Simulation summary

With TASK, we obtain for Ba4NiSbO8 (Cmmm, no. 65) a computed bandgap of 0.50 eV.

Calculations on TiNbCo2Cu (P42/mnm, no. 136) with HISS yield a computed bandgap of 0.00 eV.

With vdW-DF, we obtain for BaLa2FeS5 (I4/mcm) (spins alternating (101) planes) a computed bandgap of 0.00 eV.

With OFR2, we obtain for Ca4PS2Cl (I4/mmm, no. 139) a computed bandgap of 1.55 eV.

Measurements on unstrained SrAl2O4 (P21) find an optical gap of 6.5 eV (onset of fundamental absorption in VUV spectra). With LDA, we obtain for monoclinic SrAl2O4 (-1% isotropic strain within the (010) plane) a computed bandgap of 4.18 eV.

With HSE06, we obtain for Hf2CSe MAX phase a computed bandgap of 0.00 eV.

Calculations on CaH2 (Fm-3m) with B3PW91 yield a computed bandgap of 1.55 eV.

With r2SCAN, we obtain for NiCu3InBi (P3m1, no. 156) a computed bandgap of 0.00 eV.

Calculations on Cd6SnS3Se4 (Cm) with BLYP yield a computed bandgap of 0.00 eV.

With HSE06, we obtain for Ba2Cu2PAs (P-6m2, no. 187) ((10-10) in-plane biaxial strain of +3%, no out-of-plane cell relaxation) a computed bandgap of 0.00 eV.

Calculations on CaZrPb2O6 (F-43m, no. 216) with HSE06 yield a computed bandgap of 4.17 eV.

With TPSSh, we obtain for LaY3Hf4O14 (R-3m, no. 166) (-1% isotropic strain within the (0001) plane) a computed bandgap of 4.61 eV.

Calculations on Cu3Au-type Pt3Sn ([110]–[001] shear strain: +5.4%) with HISS yield a computed bandgap of 0.00 eV.

Calculations on YTaBi2O8 (Cmmm, no. 65) with HSE06 yield a computed bandgap of 0.00 eV.

With HSE06, we obtain for HgZnSeTe (C2, no. 5) (P1-type order, 67% pairs of dissimilar atoms) a computed bandgap of 0.88 eV.

With HSE06, we obtain for Ca4Mg2As2BiSb (Cm, no. 8) (+1% [001] uniaxial strain, lateral dimensions fixed) a computed bandgap of 1.56 eV.

Calculations on ordered GaAs0.4Sb0.6 (I-4m2, no. 119) ([110] axis strained uniaxially by +0.8%) with HSE06 yield a computed bandgap of 0.73 eV.

With HSEsol, we obtain for Hf3B4 (Immm, no. 71) (under an applied pressure of 15 GPa) a computed bandgap of 0.00 eV.

With DSH, we obtain for CsSrCaO6Cl (R3) a computed bandgap of 5.36 eV.

Calculations on Hf2TiPd2Ni2Sb4 (Pm, no. 6) (under an applied pressure of 8 GPa) with vdW-DF-C09 yield a computed bandgap of 0.00 eV.

With HSE06, we obtain for HfW2Si2C5 (R3m, no. 160) a computed bandgap of 0.00 eV.

Calculations on KRbLa2O4 (P-6m2, no. 187) with r2SCAN yield a computed bandgap of 4.13 eV.

Experimentally, unstrained ZnTe (zincblende, F-43m) has a band gap of 2.3 eV. With HSE06, we obtain for ZnTe (F-43m) (+2.25% shear strain between [110] and [001]) a computed bandgap of 2.07 eV.

Calculations on SrMg6Al2 (P4/mmm, no. 123) (-0.75% isotropic strain within the (001) plane) with HSE06 yield a computed bandgap of 0.00 eV.